1. LaCo2B2 [I4/mmm], neutral La-on-Co antisite, 25-atom cell: SCAN density of states N(E) averaged over approximately EF ± 0.4 eV 0.531 states/eV per atom
2. TiNbCN [R3m], neutral H at an interstitial site (H_i), relative to the pure elements, supercell of 28 atoms: DFT (PBEsol) formation energy E_f 1.55 eV
3. Mo2SSe2Te [P3m1], neutral F interstitial, 24-atom cell, from the pure elements: vdW-DF2 (remark: doubtful: it includes the strain energy of another functional's geometry) formation energy E_f 0.00 eV
4. ruthenium (Ru) [Fm-3m], (001)-oriented surface, slab thickness = 5.6 Å: CHGNet 0.3.0 (machine-learned potential) surface energy γ 2.14 J m-2
5. AuCuSn2 [P-3m1]: DFT (PBEsol) cell parameter a 4.226 Å, lattice constant c 5.257 Å, mass density 10.17 g/cm³, mean nearest-neighbor separation 2.673 Å, shortest nearest-neighbor distance 2.628 Å [experimental value: a = 4.26, c = 5.269 Å (single crystal, X-ray diffraction)]
6. ScGaN2 [P3m1]: r2SCAN meta-GGA cell parameter a 3.373 Å, lattice constant c 5.266 Å, mass density 4.568 g/cm³, mean nearest-neighbor separation 1.990 Å, shortest nearest-neighbor distance 1.946 Å
7. D019 Mg3Sn(0001), slab thickness = 10.3 Å: DFT (PBE) density of states N(E) averaged over approximately EF ± 0.2 eV 0.358 states/eV per atom
8. MoFe2B4 [Immm], Nb incorporated on the Mo sublattice (NbMo), substitution level 1/5: MACE-MPA-0 (machine-learned potential) substitutional energy -0.75 eV
9. ordered In0.5Ga0.5P0.25Sb0.25As0.5 [C2]: DFT (PBE) mass density 5.124 g/cm³, mean nearest-neighbor separation 2.512 Å, cell parameter a 13.32 Å, unit-cell edge length b 6.041 Å, lattice constant c 6.040 Å, β (conventional cell) 116.4 °
10. ordered Ga0.4Al0.6P0.8As0.2(11-20) [R3m], slab thickness = 7.8 Å: DFT (PBEsol) surface energy γ 0.89 J m-2
11. chromium sulfide bromide (CrSBr) [Pmmn], 2D slab, 2 layers thick: DFT-LDA ionization potential (IP) 5.80 eV
12. Hf2MoSiC4 [P3m1], N incorporated on the C sublattice (NC) (next to 1 Hf and 3 Mo), substitution level 1/16: DFT (PBE) density of states N(E) averaged over approximately EF ± 0.4 eV 0.298 states/eV per atom
13. ordered Hf0.2Zr0.6Ti0.2N [R3m]: DFT-LDA density of states N(E) averaged over approximately EF ± 0.4 eV 0.323 states/eV per atom
14. YPtGa3(100) [I-4m2], slab thickness = 8.1 Å: r2SCAN meta-GGA work function φ 4.19 eV
15. In4AsP3 [P-43m]: PET-MAD-S 1.6 (machine-learned potential) formation energy -0.37 eV atom⁻¹
16. TiTa2Co9 [P3m1], Ru incorporated on the Co sublattice (RuCo) (site 1 of 5), 3.7% Ru doping: DFT (PBEsol) density of states N(E) averaged over approximately EF ± 0.4 eV 1.371 states/eV per atom, DOS spin polarization near EF -16.34 %, total spin magnetic moment of the cell 9.243 Bohr magnetons, largest atomic spin magnetic moment 1.262 Bohr magnetons